hexagonal Nb-Mo-Cu compound NbMoCu6 (space group P-6m2), pressure: 8 GPa by r²SCAN -> change in volume -3.943 %
fcc copper by PBE -> density of states within about 0.2 eV of the Fermi level 0.305 states/eV per atom, mean Fermi velocity 10.89 10⁵ m/s, shear modulus (Hill average) 50.28 GPa, Young's modulus (Hill average) 134.6 GPa, elastic constant C11 173.3 GPa, elastic constant C12 121.1 GPa; vs measured: shear modulus 48 GPa (fcc), Young's modulus 120 GPa (fcc), C11 168 GPa (fcc, single crystal, 298 K), C12 121.4 GPa (A1, single crystal, 298 K, adiabatic)
Pb2GaSbO6 (space group P4/mmm) by PBE0@PBE -> calculated smallest direct gap 2.425 eV
hexagonal TaNbW2S4Se4 (space group P-6m2), under biaxial strain of -1.6% in the (0001) plane by PBE+D3(BJ) -> lattice constant a 3.238 Å, lattice constant c 24.73 Å, density 8.030 g/cm³, mean distance to the nearest neighbour 2.490 Å, shortest distance from Se to its first shell of neighbours 2.526 Å, longest distance from Se to its first shell of neighbours 2.527 Å
hexagonal boron monoarsenide (space group P63/mmc), uniaxial strain ∥ [11-20]: +3% by vdW-DF -> energy relative to the unstrained cell 14.29 meV/atom, uniaxial stress, positive in tension 7.184 GPa
orthorhombic Ga2AlN3 (gallium aluminum nitride) (space group Imm2) by rSCAN -> calculated band gap 2.98 eV; vs measured: Ga2AlN3 (alloy, P63mc): band gap 4.09 eV (film, photoluminescence peak)
monoclinic Mg2BrCl3 (space group C2/m) by r²SCAN -> calculated band gap 6.02 eV
orthorhombic SnCd3Se3Te (space group Pmmm) by rev-vdW-DF2 -> volume 25.5 Å³/atom
Mg2CdZnS4 (space group Pm), +0.75% biaxial strain in the (010) plane by PBEsol -> lattice constant a 6.925 Å, lattice constant b 3.942 Å, lattice constant c 6.965 Å, density 3.290 g/cm³, mean distance to the nearest neighbour 2.399 Å, shortest distance from Zn to its first shell of neighbours 2.344 Å
trigonal Co-Fe compound Co7Fe3 (space group P3m1) by PBE -> density of states within about 0.2 eV of the Fermi level 1.102 states/eV per atom, spin polarisation near the Fermi level -61.29 %, largest spin moment on one atom 2.407 μB
Sr2GaTaO6 (space group C2/m) by HSE06@PBE -> calculated smallest direct gap 5.919 eV
monoclinic Zr2TiN3 (zirconium titanium nitride) (space group C2/m), C2/m configuration, 50% heteroatomic pairs by PBE -> density of states within about 0.4 eV of the Fermi level 0.394 states/eV per atom, energy relative to the C2/m order with 44% unlike pairs 6.455 meV/atom
TiVO4 (space group Cmmm) by HSE06+D3(BJ)-ATM -> largest spin moment on one atom 0.793 μB
orthorhombic NbWO4 (niobium tungsten oxide) (space group Cmmm) by r²SCAN -> volume 11.4 Å³/atom
Ni2AgSn (space group Fm-3m) by WC -> density of states within about 0.2 eV of the Fermi level 0.548 states/eV per atom, mean Fermi velocity 6.341 10⁵ m/s
orthorhombic Ir-Fe compound IrFe3 (space group Cmmm), pressure: 4 GPa by PBEsol -> net magnetic moment 2.01 μB/atom
inverse spinel Cd2SnO4 (space group Imma) by r²SCAN (remark: doubtful) -> hole mass (harmonic mean over directions) 1.836 m_e
B4 magnesium monoxide by GW (G₀W₀@PBE) -> calculated smallest direct gap 5.665 eV; vs measured: MgO (Fm-3m): band gap 7.8 eV
rhombohedral KCu3O2 (potassium copper oxide) (space group R-3m) by PBE (remark: doubtful: it includes the strain energy of another functional's geometry) -> formation energy -0.60 eV/atom
tetragonal Sr2SnTiO6 (strontium tin titanium oxide) (space group P4/mmm) by r²SCAN -> calculated smallest direct gap 2.672 eV
BaSr2Ti3O9 (space group P-3m1), +2% biaxial strain in the (0001) plane by MACE-MPA-0 (machine-learned potential) -> energy relative to the unstrained cell 11.02 meV/atom, mean in-plane stress, positive in tension 6.832 GPa
orthorhombic SrPbTi2O6 (strontium lead titanium oxide) (space group Pmn21) by SevenNet-l3i5 (machine-learned potential) -> highest zone-centre vibration of the computed cell 785.6 cm⁻¹
marcasite-type RuP2 (space group Pnnm) by PBEsol -> lattice constant a 5.112 Å, lattice constant b 5.879 Å, lattice constant c 2.865 Å, density 6.288 g/cm³, mean distance to the nearest neighbour 2.275 Å, shortest distance from Ru to its first shell of neighbours 2.338 Å; vs measured: a = 5.117, b = 5.891, c = 2.871 Å (diffraction, on the paper's own axes), density 6.26 g/cm³ (loellingite, 298 K)
monoclinic Sc2TaNbO8 (scandium tantalum niobium oxide) (space group P2), [010]–[100] shear strain: +6.75% by r²SCAN -> calculated smallest direct gap 4.247 eV